DFT results

| Compound | Space group | Case | Functional | Remark | Result | experimental value |
|---|---|---|---|---|---|---|
| A15 tungsten | - | (110) surface, 15.1 Å thick film | rev-vdW-DF2 | - | electron work function 4.93 eV | W (Im-3m): work function = 5.25 eV ((110) face, clean surface before Cs exposure) |
| hexagonal AuBaGe | P-6m2 | (11-20) surface, 8.9 Å thick film | r²SCAN | - | mean density of states in a window of roughly ±0.2 eV centred on E$_{F}$ 0.962 states/eV per atom | - |
| Ruddlesden–Popper Ti$_{2}$Sr$_{3}$O$_{7}$ | - | Sr-site Pb (12-fold site), substituted fraction x = 1/12 | r²SCAN | - | substitutional energy 4.68 eV | - |
| monoclinic BiCaS$_{2}$Cl | C2/m | Bi-site Sb, substituted fraction x = 1/6 | DFT-LDA | - | theoretical largest eigenvalue gap in the neighborhood of the Fermi level 1.752 eV; theoretical occupied-unoccupied gap 1.752 eV | - |
| monoclinic AlBiTe$_{3}$ | P2$_{1}$/m | - | HISS+SOC | - | theoretical E$_{g}$ 0.22 eV | - |
| tetragonal molybdenum phosphide | I4$_{1}$md | (110) surface, 7.9 Å thick film | DFT-LDA | - | theoretical E$_{g}$ 0.00 eV | bulk MoP (P-6m2): band gap = 0 eV (a metal, no gap) |
| monoclinic MnMg$_{2}$Cl$_{6}$ | C2/m | nanosheet, thickness 1 layer | r2SCAN+rVV10 | - | enthalpy of formation -2.00 eV/atom | - |
| monoclinic Sn$_{3}$BiLa$_{2}$O$_{6}$Br$_{3}$ | Cm | - | HSE | - | enthalpy of formation -2.00 eV/atom | - |
| monoclinic ordered Sn$_{0.5}$Ge$_{0.5}$S$_{1.5}$Se$_{0.25}$Te$_{0.25}$ | Cm | - | PET-OMat-S (machine-learned potential) | - | transverse sound velocity v$_{t}$ of the polycrystalline aggregate 2.278 km s⁻¹; θ$_{D}$ from the mean sound velocity 261.9 K | - |
| trirutile-type nickel tantalate | - | (100) surface, 9.5 Å thick film | HSE | - | electron affinity χ 4.54 eV | - |
| W2B3 | Imm2 | - | GGA-PBEsol | - | mean density of states in a window of roughly ±0.4 eV centred on E$_{F}$ 0.267 states/eV per atom | - |
| orthorhombic Ga$_{2}$InP$_{2}$Sb | Imm2 | (010) surface, 10.3 Å thick film | mTASK | - | ionization potential (IP) 4.37 eV | - |
| orthorhombic HMnOCl | Cmc2$_{1}$ | neutral Mn vacancy, simulation box of 32 atoms | PBEsol+DMFT | - | largest paramagnetic-state d-shell local moment at long times 4.873 Bohr magnetons; maximum short-time (τ = 0) d-shell moment 4.886 Bohr magnetons | - |
| L12-ordered Cu$_{3}$Ag | - | - | GGA-PBEsol | - | 589 nm reflectivity 65.67 %; index of refraction at 589 nm 1.181; optical constant k at λ = 589 nm 3.000; optical constant k at λ = 193 nm 1.394 | - |
| RhCu3Al6 | P3m1 | Ga substituting for Al (site 1 of 6), 1 in 18 | r2SCAN+SOC | - | mean density of states in a window of roughly ±0.4 eV centred on E$_{F}$ 0.179 states/eV per atom | - |
| monoclinic ordered Rb$_{2}$MgI$_{0.5}$Cl$_{0.5}$Br$_{3}$ | C2/m | - | r²SCAN | - | enthalpy of mixing ΔH$_{mix}$ from the Immm end members Rb$_{2}$MgClBr$_{3}$ and Rb$_{2}$MgIBr$_{3}$ 0.439 meV per atom | - |
| As1 Li2 Na1 O4 | #31 | N at the O position (site 2 of 3), 1/16 substitution | r²SCAN | - | total magnetic moment per cell 1 Bohr magnetons; largest on-site spin moment 0.634 Bohr magnetons | - |
| Fe4Pt2Pd2Ni | C2/m | (100) surface, 21.5 Å film | HSE | - | electron work function 4.35 eV | - |
| tetragonal ZnAu$_{9}$Mg$_{2}$ | P4/mmm | neutral Mg vacancy, simulation box of 24 atoms | r2SCAN+SOC | - | mean density of states in a window of roughly ±0.4 eV centred on E$_{F}$ 0.301 states/eV per atom | - |
| cubic ordered Mg$_{0.25}$Hg$_{0.75}$S | P-43m | S-site P, substituted fraction x = 1/32 | PET-OMat-S (machine-learned potential) | - | substitutional energy 1.39 eV | - |
| monoclinic MnLiF$_{4}$ | P2$_{1}$/c | - | HISS | - | theoretical E$_{g}$ 5.21 eV | - |
| monoclinic gallium(III) sulfide | - | S-site As (site 1 of 3), substituted fraction x = 1/24 | GGA-PBEsol | - | substitutional energy 1.97 eV | - |
| cubic MoCs$_{2}$Br$_{6}$ | Fm-3m | neutral Br vacancy, vs. pure elements, 36 atoms/cell | PET-OMat-S (machine-learned potential) | - | defect formation energy 1.29 eV | - |
| hexagonal ordered Hg$_{0.5}$Zn$_{0.5}$S$_{0.5}$Te$_{0.5}$ | P6$_{3}$mc | Te-site As, substituted fraction x = 1/8 | MACE-MPA-0+D3(BJ) (machine-learned potential) | - | substitutional energy 0.82 eV | - |
| monoclinic V$_{5}$Ti | C2/m | (110) surface, 10.9 Å thick film | r²SCAN | - | electron work function 3.86 eV | - |
| BaLaPd2Ga2 | - | (11-20) film, about 9 Å thick, with Sn for the outermost Ga | r²SCAN | - | electron work function 3.45 eV | - |
| triclinic PdIrCa$_{3}$Sr$_{2}$ | P-1 | - | r2SCAN+D3(BJ)+SOC | doubtful: it includes the strain energy of another functional's geometry | enthalpy of mixing ΔH$_{mix}$ from the C2/m end members Sr$_{2}$Ca$_{3}$Ir$_{2}$ and Sr$_{2}$Ca$_{3}$Pd$_{2}$ -10.51 meV per atom | - |
| cubic Fe$_{9}$S$_{8}$ | Fm-3m | - | PBEsol+DMFT | - | largest paramagnetic-state d-shell local moment at long times 1.228 Bohr magnetons; maximum short-time (τ = 0) d-shell moment 2.069 Bohr magnetons; effective mass enhancement 2.724 | - |
| Y4Co4InGa | C2 | - | HSE | - | theoretical E$_{g}$ 0.00 eV | - |
| trigonal Al$_{2}$Cu$_{3}$Ag$_{2}$ | P3m1 | - | PET-OMat-S (machine-learned potential) | - | elastic stiffness c44 37.51 GPa; Poisson's ratio (Hill) 0.345 | - |
| AsOF | P21 | - | DSH | - | theoretical largest eigenvalue gap in the neighborhood of the Fermi level 6.656 eV; theoretical occupied-unoccupied gap 6.656 eV | - |
| rhombohedral cesium lead bromide | R-3c | Pb-site Bi, substituted fraction x = 1/6 | DSH | - | theoretical largest eigenvalue gap in the neighborhood of the Fermi level 2.261 eV; theoretical occupied-unoccupied gap 0.000 eV | - |